Calculated properties

tetragonal Fe6PtPd intermetallic (P4/mmm) / EAM (force field) (remark: without LO-TO splitting) / highest zone-center phonon frequency: 254 cm-1
tetragonal potassium gold indium iodide (K2AuInI6) (P4/mmm) / r2SCAN+rVV10 (remark: doubtful) / density of states within about 0.2 eV of the Fermi level: 0.102 states/eV per atom
orthorhombic scandium vanadium niobium oxide (ScVNb2O8) (C222) / PET-OMat-S (machine-learned potential) / volume: 13.3 Å³/atom
orthorhombic AlBAs2 (Amm2) / PBE+D3(BJ) / density: 3.741 g/cm³ / mean distance to the nearest neighbour: 2.085 Å / lattice constant a: 6.905 Å / lattice constant b: 3.652 Å / lattice constant c: 19.82 Å / mean distance from the As site to its first shell of neighbours: 2.079 Å
monoclinic tantalum molybdenum platinum silicide (TaMoPt4Si6) (Pm), +1.6% uniaxial strain along [001] / DFT-PBE / calculated band gap: 0.00 eV
NaMgF3 (Pm-3m) / DFT-PBEsol / formation energy: -3.19 eV/atom; vs expt.: NaMgF3 (Pnma): formation enthalpy -1716 kJ/mol (298 K)
AgYO2 (R-3m) / DFT-PBE / density: 6.495 g/cm³ / mean distance to the nearest neighbour: 2.375 Å / lattice constant a: 3.483 Å / lattice constant c: 16.70 Å / mean distance from the Ag site to its 6 nearest neighbours: 2.622 Å
cubic yttrium boride (YB6) (Pm-3m) / DFT (LDA) / lowest optical phonon at the zone centre (negative if imaginary): 110.4 cm⁻¹
InGa3Sb4 (Amm2) / PBE+D3 / volume: 31.3 Å³/atom
monoclinic W2PtS4Se2 (Cm) / DFT-PBE (remark: doubtful: it includes the strain energy of another functional's geometry) / formation energy: -0.44 eV/atom
cubic tin lead selenide (SnPb3Se4) (Pm-3m) / MACE-MPA-0 (machine-learned potential) / formation energy: -0.54 eV/atom
tetragonal Al2PAs (P-4m2) / HSE06@PBE / calculated band gap: 1.89 eV
orthorhombic SnSi3O8 (Immm) / DFT-PBE / bulk modulus: 233 GPa
beta-SnTe, -1% biaxial strain in the (001) plane / LAK / volume: 34.3 Å³/atom; vs expt.: unstrained SnTe (Fm-3m): volume 31.45 Å³/atom (diffraction)
trigonal aluminum indium antimonide (Al5InSb6) (P31m) / DFT (r2SCAN) (remark: doubtful) / static dielectric constant: 12.0
rhombohedral scandium zinc indium oxide (ScZnInO4) (R3m), +1.5% shear strain between [0001] and [11-20] / DFT-PBEsol / energy relative to the unstrained cell: 0.461 meV/atom / shear stress: 0.777 GPa